tetragonal Ba2Pd in I4/mmm
functional: AM05
atomic volume: 38.0 A^3/atom

RaPbSeO6 in P312, on the lattice of RaPbTeO6
functional: DFT-PBEsol
remark: doubtful
average high-frequency dielectric constant: 4.473
long-wavelength refractive index n∞ averaged over polarisation directions: 2.115

monoclinic Na2ScSbSe4 in P2/m
functional: revTPSS
theoretical Eg^dir: 1.420 eV

rhombohedral perovskite lanthanum aluminium oxide, [1-100] axis strained uniaxially by +1.2%
functional: PET-OMat-S (machine-learned potential)
atomic volume: 11.2 A^3/atom
experimental value: unstrained LaAlO3 (R-3c): volume = 11.05 Å³/atom (diffraction)

HgBe4Se4Te in Imm2
functional: DFT-PBEsol
remark: without LO-TO splitting
highest optical phonon frequency at Γ: 561 cm^-1

Co2FeAl in Fm-3m, -1% biaxial strain in the (001) plane
functional: SevenNet-0 (machine-learned potential)
remark: without LO-TO splitting
highest optical phonon frequency at Γ: 318 cm^-1

Cs2CaCd2Se4 in C2/m, -3% biaxial strain in the (010) plane, other dimensions held
functional: DFT-r2SCAN
nearest-neighbor distance averaged over all atoms: 2.867 Å
minimum first-shell coordination distance d_min of Cd: 2.564 Å
distance from Cd to its farthest first-shell neighbor: 2.754 Å

cubic BaRaCaSO6 in F-43m
functional: r2SCAN+D3(BJ)
remark: without LO-TO splitting
highest optical phonon frequency at Γ: 715 cm^-1

rhombohedral Cd2HgZnS4 in R3m
functional: DFT (LDA)
hole effective mass (harmonic mean over directions): 0.239 m₀

MgZnO2 in C2/m, -1% uniaxial strain along [010]
functional: rigid-ion Morse (force field)
atomic volume: 9.2 A^3/atom

HfZr3Pt2 in P4mm
functional: DFT (LDA)
average DOS within approximately ±0.2 eV of the Fermi level: 0.531 states/eV per atom

cubic Ca4H5F3 in P-43m
functional: PET-OMAD-S (machine-learned potential)
B0: 66 GPa

L10 InMg
functional: DFT-PBEsol
atomic volume: 22.5 A^3/atom
experimental value: volume = 23.03 Å³/atom (diffraction)

wurtzite beryllium monosulfide in P63mc, P = 4.5 GPa
functional: HSEsol
lowest zone-centre optic mode frequency (negative when imaginary): 160.7 cm^-1

orthorhombic Rb2Pt3Se4 in Fmmm
functional: DFT-PBEsol
B0: 22 GPa

trigonal Ga2AlN2As in P3m1
functional: SOGGA
atomic volume: 14.0 A^3/atom